Simulation summary

Compound; Symmetry; System; Theory; Remark; Result; observed
NaC2O2; C2/m; -; OFR2; -; formation energy -0.99 eV per atom; -
ordered Sn0.5Ge0.5Se2; C2/m, no. 12; (100) biaxial strain, ε = -1.5%; r2SCAN+D3(BJ); -; lowest optical phonon at the zone centre (negative if imaginary) 71.18 cm⁻¹; -
CrCu5; Cmmm, no. 65; -; SOGGA; not the ground state; "density of states within about 0.2 eV of the Fermi level 0.497 states/eV per atom; spin polarisation near the Fermi level 5.81 %; largest spin moment on one atom 3.093 μB"; -
SeTe2Y3; P-3m1, no. 164; -; DFT-HSE06; -; formation energy -1.67 eV per atom; -
β-GaSe; P63/mmc; at 2 GPa; r2SCAN+D3(BJ); doubtful: the differences between the cells may be largely numerical noise or rounding; lowest optical phonon at the zone centre (negative if imaginary) 31.25 cm⁻¹; -
AlCuSe4Sn; I-4, no. 82; -; DD-RSH-CAM; -; theoretical band gap 1.94 eV; AlCuSe4Sn (tetragonal): band gap 1.9 eV
AgAu3Zn2; P4/mmm, no. 123; -; DFT-PBEsol; -; volume 15.8 Å³ per atom; -
HfZrP2S2; Imm2; -; DFT-PBEsol; without LO-TO splitting; highest zone-center phonon frequency 424 cm⁻¹; -
Ga4Ir3Pt; P4/mmm, no. 123; -; r2SCAN+SOC; -; volume 14.1 Å³ per atom; -
zinc blende HgSe; -; -; DFT-PBEsol; -; volume 29.0 Å³ per atom; volume 28.15 Å³/atom (diffraction)
InIrMgTi; F-43m, no. 216; -; DFT-r2SCAN; -; "density 9.493 g/cm³; mean distance to the nearest neighbour 2.782 Å; lattice constant a 6.426 Å; mean distance from the In site to its 8 nearest neighbours 2.782 Å"; -
Bi3O4Se2Y; Amm2, no. 38; -; DFT-HSE06; -; "density 8.577 g/cm³; mean distance to the nearest neighbour 2.454 Å; lattice constant a 5.453 Å; lattice constant b 5.453 Å; lattice constant c 12.21 Å; mean distance from Bi to its 4 nearest neighbours 2.287 Å"; -
AlO2Rb; I-42d, no. 122; -; rVV10; -; formation energy -2.77 eV per atom; -
BaF4Hg; P4/mmm, no. 123; -; AK13; -; theoretical band gap 3.41 eV; -
AuFRaTe; P4/nmm, no. 129; -; DFT-PBEsol; doubtful: the gap is so narrow that the bands may be inverted; mean electron effective mass 0.31 electron masses; -
Co4Ga6NiPt; I4/mmm, no. 139; at 10 GPa; PET-OMat-S (machine-learned potential); -; volume 12.0 Å³ per atom; -